First-principles data

Co2AgAl2 (space group C2/m, no. 12)
functional: HSEsol
computed energy band gap: 0.00 eV

LiMgZn3Al (space group R3m, no. 160)
functional: PBEsol
computed energy band gap: 0.00 eV

Ag3Al (space group Pmm2)
functional: HSE06
computed energy band gap: 0.00 eV

MnCuZn6 (space group P4/mmm), +2% biaxial strain in the (001) plane
functional: HSE06
computed energy band gap: 0.00 eV

Sc2SeTe (space group P63/mmc)
functional: WC
computed energy band gap: 0.00 eV

TiTa3C2P2 (space group P3m1, no. 156)
functional: HSE06
computed energy band gap: 0.00 eV

LuScIn2N4 (space group R-3m, no. 166)
functional: DD-RSH-CAM
computed energy band gap: 2.88 eV

Na2Al2S3Te (space group C2, no. 5)
functional: HSE06
computed energy band gap: 4.02 eV

Sc2Br4ICl (space group Cm)
functional: r2SCAN+D3(BJ)
computed energy band gap: 2.86 eV

In2Al3N5 (space group R-3m)
functional: mBJ
computed energy band gap: 3.28 eV

InGaN2 (space group P3m1, no. 156), -3% strain applied along the [0001] axis
functional: GW (G₀W₀@PBEsol)
computed energy band gap: 1.26 eV
experiment: In0.5Ga0.5N (alloy, wurtzite, P63mc): band gap 1.75 eV (film, 295 K, optical absorption)

LaSeO (space group I4/mmm, no. 139), in the LaSO lattice
functional: PBEsol0
computed energy band gap: 3.00 eV

InGa6As5Sb2 (space group Imm2), -2% biaxial strain in the (001) plane
functional: HSEsol
computed energy band gap: 0.62 eV

YCoAl2 (space group Cmcm, no. 63), in the YCoIn2 lattice
functional: HSE06
computed energy band gap: 0.00 eV

K2GeCl6 (space group I4/m, no. 87), applied [100]–[001] shear of +1.5%
functional: HISS+SOC
computed energy band gap: 3.92 eV

RbLiCdTe2 (space group I-4m2)
functional: DD-PBE0
computed energy band gap: 2.34 eV

Ca2PAt (space group R-3m)
functional: HSE06
computed energy band gap: 2.49 eV

Ru5Al2 (space group R-3m, no. 166), in the Fe5Al2 lattice
functional: HSE06
computed energy band gap: 0.00 eV

Mg3BN3 (space group P4/mmm, no. 123), applied [110]–[001] shear of +1.2%
functional: PBE0
computed energy band gap: 1.97 eV

Ni2B (space group I4/mcm), at 3 GPa
functional: MS-PBEl
computed energy band gap: 0.00 eV
experiment: Ni2B (I4/mcm) at ambient pressure: band gap 0 eV (metallic, no gap)

Bi2Sn3As6 (space group R3m)
functional: LDA
computed energy band gap: 0.00 eV

ZrWSi (space group P-62m, no. 189)
functional: r²SCAN
computed energy band gap: 0.00 eV

SnPt2Se6 (space group P-3m1, no. 164), +1.5% isotropic strain within the (0001) plane
functional: r2SCAN+D3(BJ)+SOC
computed energy band gap: 0.00 eV

Ga2Al2As3Sb (space group Fmm2, no. 42)
functional: r2SCAN0
computed energy band gap: 2.11 eV

LaCu2In3 (space group P6/mmm, no. 191)
functional: PBEsol
computed energy band gap: 0.00 eV

MgZn3S3Se (space group P3m1, no. 156), in the CdZn3S3Se lattice
functional: HSE06
computed energy band gap: 2.68 eV

LiH2N (space group P-421m)
functional: r2SCAN+D3(BJ)
computed energy band gap: 4.38 eV

SiH3Cl (space group Cmc21, no. 36), at a pressure of 4 GPa
functional: PBE0
computed energy band gap: 7.13 eV

alpha-NSe
functional: HSE06+D3(BJ)
computed energy band gap: 2.91 eV

Cd2CuInSe4 (space group Cm, no. 8)
functional: HSE12s
computed energy band gap: 0.93 eV
experiment: Cd2CuInSe4 (alloy, F-43m): band gap 1.05 eV

VCr2SiC4 (space group P3m1, no. 156)
functional: PBEsol
computed energy band gap: 0.00 eV

Cd2Sn2As2BiSb (space group C2)
functional: CAM-B3LYP
computed energy band gap: 1.81 eV